Computed values

r2SCAN gives a (001)-oriented IrGe surface in Pnma, No. 62 (9.4 Å film) a surface energy of 1.64 J/m².
r2SCAN predicts that In2BPAs2 in I-4m2, No. 119 (remark: doubtful: so small a gap may close between the k-points) has a calculated band gap of 0.04 eV.
PBEsol gives spinel dizinc stannate in Fd-3m, No. 227 a calculated band gap of 0.40 eV.
PBEsol predicts that elemental thallium in Cmcm, No. 63 has a volume of 28.6 Å³ per atom. Experimentally, Tl (P63/mmc) has a volume of 28.57 Å³/atom (297 K, diffraction).
PBE gives a (010)-oriented CoNiGeSi surface in Pmc21, No. 26 (11.5 Å film) a work function of 4.44 eV.
PBE gives Si substituting for Ga (next to 2 As and 2 P) in Ga2Al2As3P in Pm (1 in 8) (remark: doubtful: it includes the strain energy of another functional's geometry) a substitution energy of 1.49 eV.
PBEsol predicts that fluorite-type titanium(II) hydride has a density of states within about 0.4 eV of the Fermi level of 0.456 states/eV per atom.
SevenNet-0 (machine-learned potential) gives NaBiSSe in Pmn21, No. 31 a shear modulus (Hill average) of 12.26 GPa, a Young's modulus (Hill average) of 32.78 GPa, a Poisson's ratio (Hill average) of 0.337, a longitudinal speed of sound in a polycrystal of 2.977 km/s, a transverse speed of sound in a polycrystal of 1.477 km/s and an elastic Debye temperature of 168.0 K.
PBEsol gives L12 AlFe3 in Pm-3m a lattice constant a of 3.599 Å.
HSE06@PBE predicts that a (001)-oriented caesium iodide surface in Fm-3m, No. 225 (15.3 Å film) has a calculated band gap of 4.87 eV. When bulk CsI (Pm-3m) is measured, the band gap is 6.0 eV.
LDA predicts that a neutral F interstitial in SnSiGe2 in R3m (32-atom cell) has a density of states within about 0.4 eV of the Fermi level of 0.101 states/eV per atom.
PBE+D3(BJ) predicts that BiAs3Sb4Se6Te6 in Pm, No. 6 has a density of 6.548 g/cm³, a mean distance to the nearest neighbour of 2.850 Å, a lattice constant a of 7.050 Å, a lattice constant b of 4.074 Å, a lattice constant c of 19.22 Å and a β of the conventional cell of 97.12 °.